Computed values

With DFT-LDA, we obtain for the (010) surface of Mg2CdZn2Te5 in Imm2 (6.7 Å film) an electron affinity of 3.64 eV.
With DFT-LDA, we obtain for As_Te in ordered MoS1.5Te0.5 in P-6m2, hexagonal (site fraction 1/6) (remark: doubtful: it includes the strain energy of another functional's geometry) a substitution energy of -0.18 eV.
Calculations on a sheet of δ-GaSe in P63mc (3 layers) with HSE06@PBE yield a calculated smallest direct gap of 1.973 eV. As measured, GaSe (P63mc) has a band gap of 3.5 eV (film, 1 layer, 77 K, scanning tunnelling spectroscopy).
Calculations on a (11-20)-oriented ordered CdS0.6Se0.2Te0.2 surface in R3m, rhombohedral (6.4 Å thick film) with GGA-PBE yield an electron affinity of 3.66 eV.
With MACE-MPA-0 (machine-learned potential), we obtain for neutral v_Mo (site 2 of 2) in W3AlMo2N6 in Cm, monoclinic (36-atom supercell, referenced to the pure elements) a formation energy of 0.41 eV.
With PET-OMat-S (machine-learned potential), we obtain for neutral v_Al (site 2 of 2) in ordered In0.5Al0.5N in P3m1, trigonal (32-atom supercell, referenced to the pure elements) a formation energy of 8.41 eV.
Calculations on a (001)-oriented PdNiSi2 surface in P21/m, monoclinic (17.5 Å thick film) with GGA-PBEsol yield a density of states within about 0.2 eV of the Fermi level of 0.368 states/eV per atom.
With r²SCAN, we obtain for a (10-10) slab of low quartz (SiO2) (5.7 Å thick film) an electron affinity of 4.81 eV. Experiment gives SiO2 (amorphous) an electron affinity of 0.9 eV (298 K).
With PBEsol+D3(BJ), we obtain for the (11-20) surface of Ga2AsBi in P3m1 (6.5 Å film) (remark: doubtful: it includes the strain energy of another functional's geometry) a surface energy of 0.62 J/m2.
With r²SCAN, we obtain for a (010)-oriented NbWMo2 surface in Cmm2, orthorhombic (6.8 Å thick film) a density of states within about 0.2 eV of the Fermi level of 0.916 states/eV per atom.
With vdW-DF-cx, we obtain for spinel Cu2GeO4 in I41/amd, tetragonal a volume of 10.8 Å³/atom.
With PBEsol+D3, we obtain for ordered Cd0.75Hg0.25SbS2Cl in Pm, monoclinic a hole mass (harmonic mean over directions) of 1.753 m_e.